SnGe4S4Se (Cm)
functional: HISS
calculated widest gap near the Fermi level: 0.475 eV
calculated gap between filled and empty levels: 0.475 eV

MgZn3Te4 (Amm2), Cd_{Zn} defect (site 1 of 2), 16.7% Cd
functional: DFT (r2SCAN)
calculated widest gap near the Fermi level: 1.665 eV
calculated gap between filled and empty levels: 1.665 eV
measured: undoped MgZn3Te4 (alloy, F-43m): band gap = 2.4 eV (UV-vis-NIR transmittance)

BaSn2O3 (Pca21)
functional: DFT (r2SCAN)
calculated widest gap near the Fermi level: 1.720 eV
calculated gap between filled and empty levels: 1.720 eV

CdGePAs (Cc), Si substituting for P, 1 in 8
functional: hybrid DFT (HSE06)
calculated widest gap near the Fermi level: 0.758 eV
calculated gap between filled and empty levels: 0.000 eV